First-principles data

Calculations on Rb3Sb2Cl9 [P321] (on the lattice of Cs3Sb2Cl9) with DFT (PBEsol) yield an electron effective mass of 0.92 m_e.

Calculations on TaFeAl10 [P312] with DFT (PBE) (remark: doubtful: it includes the strain energy of another functional's geometry) yield a formation energy of -0.15 eV/atom.

Calculations on KScSn₂O₆ [Amm2] (16 GPa) with DFT (PBEsol) yield a volume of 12.0 Å³/atom.

Calculations on ordered Sn₁.₅Ge₀.₅C [P3m1] with PET-OMat-S (machine-learned potential) yield a formation energy of 0.72 eV/atom.

Calculations on ordered In₀.₅Ga₀.₅P₀.₂₅Sb₀.₂₅As₀.₅ [C2] (2 GPa) with DFT (PBE) (remark: doubtful: the gap is so narrow that the bands may be crossed or inverted) yield a calculated band gap of 0.03 eV.

Calculations on ZrO₂ (zirconia) [Pca2₁] ((001) biaxial strain, ε = -1%) with DFT (PBE) (remark: doubtful) yield an electron effective mass of 1.28 m_e.

Calculations on TaNbO₅ [Cmcm] (8 GPa) with HSE06@PBE yield a calculated smallest direct gap of 4.439 eV.

Calculations on a sheet of In8Te2Se5S (+1.5% uniaxial strain in its plane, at right angles to a shortest lattice vector) with HSE06@PBE yield an electron affinity of 4.04 eV.

Calculations on Ti₅Se₄ [I4/m] ((001) biaxial strain, ε = -1.5%) with PET-MAD-S 1.6 (machine-learned potential) yield a volume of 17.8 Å³/atom.

With HSE03, we obtain for In₂AlAs₃ [P3m1] (cell parameters taken from In₂AlSb₃) a calculated band gap of 0.00 eV.

With DFT (PBEsol), we obtain for Ba2ZrSnO6 [Fm-3m] a calculated smallest direct gap of 4.378 eV. Measurements on BaZr0.5Sn0.5O3 (alloy, Pm-3m) find a band gap of 4.2 eV (UV-vis diffuse reflectance at room temperature).

Calculations on Ta2NbCo9 [P-3m1] with PW91 yield a density of states within about 0.4 eV of the Fermi level of 1.108 states/eV per atom.